DFT results

r2SCAN+D3(BJ) gives α-BeCl2 (Ibam) (+2.4% biaxial strain in the (001) plane) a longest distance from Cl to its first shell of neighbours of 2.026 Å and a strain normal to the (001) plane of -0.219 %. PBEsol predicts that Hf2N2O (Cc) (remark: doubtful) has a mean electron effective mass of 0.96 electron masses. GLLB-SC gives Cs2CuNbSe4 (Fddd) a calculated band gap of 2.9 eV. PET-OMAD-S+D3(BJ) (machine-learned potential) gives ZnCdSSe (Pm) (uniaxial strain ε = +2% along [010]) an energy relative to the unstrained cell of 1.702 meV/atom and a uniaxial stress, positive in tension of 1.206 GPa. rSCAN predicts that Al3P2As (P3m1) (at the lattice parameters of Ga3P2As) has a mean electron effective mass of 0.33 electron masses. PBE+U gives cubic SrVO3 (Pm-3m) (at p = 12 GPa) a density of states within about 0.2 eV of the Fermi level of 0.260 states/eV per atom and a spin polarisation near the Fermi level of 100 %. PBE0@PBE gives a nanosheet of Ga3TeSeS (under an in-plane biaxial strain of +1.5%) a calculated band gap of 2.9 eV. LDA gives TiReS3Se (P3m1) (-1% biaxial strain in the (0001) plane) (remark: doubtful) a density of states within about 0.4 eV of the Fermi level of 0.589 states/eV per atom. HSE06 gives half-Heusler YNiBi a calculated smallest direct gap of 1.455 eV. SevenNet-l3i5 (machine-learned potential) predicts that RbAgBr2 (P-3m1) has an elastic constant C11 of 25.88 GPa, an elastic constant C12 of 18.90 GPa, an elastic constant C13 of 16.50 GPa, an elastic constant C33 of 38.88 GPa and an elastic constant C44 of -2.49 GPa. WC predicts that LaAs3O8 (Cm) (remark: doubtful) has a hole mass (harmonic mean over directions) of 3.687 m_e. GW (G₀W₀@PBE) predicts that cubic PbTiO3 (Pm-3m) has a calculated band gap of 3.0 eV. PET-OMat-S (machine-learned potential) predicts that Ru4GeSi (P-6m2) has an elastic constant C11 of 185.6 GPa, an elastic constant C12 of 336.0 GPa, an elastic constant C13 of 184.1 GPa, an elastic constant C33 of 317.8 GPa and an elastic constant C44 of 23.89 GPa. MACE-MPA-0 (machine-learned potential) predicts that Hf2ZrTi2N5 (Imm2) (+0.8% equibiaxial strain in (100)) has a volume of 11 Å³ per atom. PET-MAD-S 1.6 (machine-learned potential) predicts that InAl2BP4 (R3m) has a formation energy of -0.3 eV per atom. PBE gives hexagonal cesium magnesium chloride (P63/mmc) (-3% equibiaxial strain in (0001)) a volume of 28 Å³ per atom. In experiments on unstrained Ba2ZrTiO6 (alloy, Pm-3m), the band gap is 3.3 eV (diffuse reflectance). GLLB-SC predicts that Ba2ZrTiO6 (Amm2) (sheared by +1.12% between the [010] and [100] axes) has a calculated band gap of 5.0 eV. LDA gives tetragonal tungsten disilicide (-2.4% equibiaxial strain in (001)) a density of states within about 0.2 eV of the Fermi level of 0.094 states/eV per atom, an energy relative to the unstrained cell of 28.26 meV/atom and a mean in-plane stress, positive in tension of -14.43 GPa. GLLB-SC gives YScNb2O8 (P1) (uniaxial strain ε = -1.5% along [010]) a calculated smallest direct gap of 5.162 eV. rSCAN predicts that WMo3S8 (Pmm2) has a hole mass (harmonic mean over directions) of 0.735 m_e. GFN1-xTB (tight binding) gives B3SbN2As2 (P3m1) (at the lattice parameters of B3AlN2As2) a density of states within about 0.2 eV of the Fermi level of 0.375 states/eV per atom. PBE+D3 predicts that Al3PAs2 (P3m1) (sheared by +3% between the [11-20] and [0001] axes) has a hole mass (harmonic mean over directions) of 0.276 m_e. r2SCAN gives SnSi11 (Pmm2) (on the lattice of GeSi11) a mean distance to the nearest neighbour of 2.339 Å and a mean distance from the Sn site to its 4 nearest neighbours of 2.516 Å. PBE predicts that TiMoCN (P3m1) (on the lattice of ZrMoCN) has a density of states within about 0.2 eV of the Fermi level of 0.566 states/eV per atom and a mean Fermi velocity of 2.671 10⁵ m/s.